Computed values

Q: What does GGA-PBEsol give for the HfSnO4(010) surface (Cmmm) (6.9 Å thick film) (remark: doubtful: it includes the strain energy of another functional's geometry)?
A: The γ_surf is 1.09 J/m².

Q: What does PBE+D3(BJ) give for the (100) surface of Mg3SSeTe (Imm2) (6.4 Å film) (remark: doubtful: it includes the strain energy of another functional's geometry)?
A: The γ_surf is 0.65 J/m².

Q: What does GGA-PBEsol give for the FeNiB2(010) surface (P2_1/m) (9.0 Å thick film) (remark: doubtful: the k-mesh, or the interpolation on it, may be too coarse)?
A: The work function is 5.30 eV.

Task: estimate the PBE+D3(BJ) result for a nanosheet of 1T'-MoTe2 (1L).
Answer: ΔE_f -0.12 eV atom⁻¹

Q: What does MS2 give for SrVN2 (P21/c)?
A: The calculated band gap E_g is 0.49 eV.

Q: What does GGA-PBEsol give for a nanosheet of CdI2-type FeI2 (2 monolayers)?
A: The total magnetic moment per atom is 1.33 μ_B/atom.

Task: estimate the GGA-PBE result for the B2 RuSi(110) surface (12.5 Å thick film).
Answer: average nearest-neighbor distance ⟨d_NN⟩ 2.496 angstrom, z_max − z_min of the slab's atomic positions 10.46 angstrom and shortest interatomic distance d_min 2.441 angstrom

Task: estimate the PW91 result for an Al-on-Ge substitution (next to 3 Ge and 1 Si) in Ge2Si (C2/m) (biaxially strained by +0.5% in the (001) plane ({311} in cubic notation), substituted fraction 1/24) (remark: doubtful: it includes the strain energy of another functional's geometry).
Answer: energy of substitution 0.21 eV

Task: estimate the r²SCAN result for V substituting for Se in MgSeO4 (Cmcm) (1 in 6).
Answer: calculated width of the largest electronic gap close to E_F 3.617 eV and calculated E_LUMO − E_HOMO 0.071 eV

Q: What does PBE+D3(BJ) give for a neutral single vacancy in trigonal Te (P3_121) (supercell size: 27 atoms)?
A: The average displacement of first-nearest-neighbor atoms away from the defect site is -0.211 angstrom and the maximum displacement of a host atom from its unrelaxed position is 0.222 angstrom.

Task: estimate the PET-OMat-S (machine-learned potential) result for the ThNi(100) surface (Pnma) (6.9 Å thick film).
Answer: γ_surf 1.39 J/m²

Task: estimate the LDA result for neutral S on the Bi site in NaBiS2 (R-3m) (28-atom cell, chemical potentials of the pure elements) (remark: doubtful: it includes the strain energy of another functional's geometry).
Answer: E_form 2.45 eV

Task: estimate the GGA-PBE result for the Li3As(110) surface (Fm-3m) (19.5 Å thick film).
Answer: calculated min. direct gap 1.177 eV

Q: What does GGA-PBE give for a neutral Al vacancy (site 5 of 5) in GaAl5PAs5 (P3m1) (36-atom cell)?
A: The average displacement of first-nearest-neighbor atoms away from the defect site is 0.135 angstrom and the maximum displacement of a host atom from its unrelaxed position is 1.597 angstrom.

Task: estimate the GGA-PBE result for Pt substituting for Mn in NaMnO2 (P-1) (1 in 8).
Answer: unit-cell edge length a 2.864 angstrom, length of lattice vector b 3.378 angstrom, lattice constant c 5.561 angstrom, ⟨d_NN⟩ (dopant site, 4-fold coordination) 2.036 angstrom and relative change in volume per atom 4.632 %

Task: estimate the rev-vdW-DF2 result for the (110) surface of MgO (Fm-3m) (7.4 Å film).
Answer: E_vac − E_VBM 4.78 eV
Experimentally, MgO (Fm-3m) has an ionisation energy of 6.7 eV (MIES).

Q: What does optB88-vdW give for a neutral Si vacancy defect (site 3 of 9) in ordered Ge0.1Si0.9 (P1) (in the germanium-rich limit, using a cell of 30 atoms) (remark: doubtful: it includes the strain energy of another functional's geometry)?
A: The E_form is 2.36 eV.

Task: estimate the GGA-PBE result for the half-Heusler LuAuSn(110) surface (11.8 Å thick film).
Answer: γ_surf 1.19 J/m²

Task: estimate the GGA-PBE result for a Sn-on-Tl substitution in CsCl-type MgTl (Sn doping level: 25%).
Answer: DOS within ~0.4 eV of E_F 0.435 states/eV per atom

Task: estimate the PET-MAD-S 1.6 (machine-learned potential) result for L10 NiCu.
Answer: atomic volume 10.8 A^3/atom

Q: What does PET-OMAD-S (machine-learned potential) give for BAlIn2Sb2As2 (Amm2)?
A: The Voigt–Reuss–Hill shear modulus is 27.19 GPa, the E_VRH is 70.65 GPa, the maximum zone-centre phonon frequency ω_max of the modelled cell is 479.4 cm⁻¹, the mixing enthalpy with respect to Amm2 BAl3Sb2As2 and Amm2 BIn3Sb2As2 is -6.777 meV per atom, the ν (Hill average) is 0.299 and the Vickers hardness (empirical model) is 4.106 GPa.

Q: What does GGA-PBEsol give for the (001) surface of rock-salt PbTe (Fm-3m) (13.1 Å film)?
A: The conduction band minimum below the vacuum level is 3.39 eV.
Experiment gives PbTe (cubic, Fm-3m) an electron affinity of 4.6 eV (298 K).

Q: What does PBE+D3(BJ) give for KNaGeF6 (F-43m)?
A: The calculated width of the largest electronic gap close to E_F is 5.822 eV and the calculated E_LUMO − E_HOMO is 5.822 eV.

Q: What does GGA-PBE give for the Pt2B(10-10) surface (P6_3/mmc) (5.1 Å thick film)?
A: The DOS within ~0.2 eV of E_F is 0.468 states/eV per atom.

Task: estimate the PBE0@PBE result for a sheet of SnPtS4 (C2/m) (1 layer).
Answer: calculated min. direct gap 3.226 eV

Q: What does PET-MAD-S 1.6+D3(BJ) (machine-learned potential) give for CsRb4Ca2As3 (I4/mmm)?
A: The C44 is 11.80 GPa, the maximum zone-centre phonon frequency ω_max of the modelled cell is 194.7 cm⁻¹, the mixing enthalpy with respect to I4/mmm Rb5Ca2As3 and I4/mmm Cs5Ca2As3 is 3.161 meV per atom, the ν (Hill average) is 0.237, the longitudinal sound velocity v_l (polycrystalline) is 3.400 km s⁻¹ and the polycrystalline transverse sound velocity is 1.996 km s⁻¹.

Q: What does HSE give for a nanosheet of SiP2 (Pbam) (3 monolayers)?
A: The calculated band gap E_g is 1.51 eV.
Measurements on bulk SiP2 (Pbam) find an optical gap of 1.89 eV (300 K, optical absorption).

Task: estimate the GGA-PBE result for hexagonal La2O3 (P-3m1).
Answer: ΔE_f -3.40 eV atom⁻¹
Measurements on it find a formation enthalpy of -428.7 kcal/mol (hexagonal, 298.15 K).

Task: estimate the r2SCAN+rVV10 result for a sheet of β-InSe (P63/mmc) (1 layer).
Answer: conduction band minimum below the vacuum level 4.29 eV
Experimentally, InSe (layered, R3m) has an electron affinity of 4.45 eV (few layers).

Q: What does GGA-PBEsol give for the MnAu4(110) surface (I4/m) (4.6 Å thick film)?
A: The total magnetic moment per atom is 0.84 μ_B/atom.

Q: What does r2SCAN+D3(BJ)-ATM give for a nanosheet of Be2PI (R3m) (1L)?
A: The energy of cleavage is 0.30 J/m².

Q: What does r²SCAN give for a neutral Co vacancy (14-fold site) in CoFe (C2/m) (24-atom cell, Co-rich) (remark: doubtful: it includes the strain energy of another functional's geometry)?
A: The E_form is 2.22 eV.